C10H9BrO3 (P21): calculated and measured properties

Volume
- calculated, r²SCAN+rVV10: 10.42 Å³/atom
- lab: 10.93 Å³/atom (173 K, diffraction)